Calculated properties

We ran r²SCAN on monoclinic barium indium oxide (Ba2In2O5) (P21/c) and found that its calculated band gap Eg is 2.4 eV. Experimentally, Ba2In2O5 (Ima2) has an optical gap of 2.94 eV (at an unstated temperature, by diffuse reflectance spectroscopy, on a polycrystal).
When hexagonal Nd6OsTe2 (P-62m) is calculated with HSE06 (remark: 4f levels left out), the calculated band gap Eg is 0.0 eV.
We ran HSE06 on AgCuZnGeSe4 (I-4) and found that its calculated band gap Eg is 1.1 eV.
We ran HSE06 on SrInP (Pnma) and found that its calculated band gap Eg is 0.2 eV.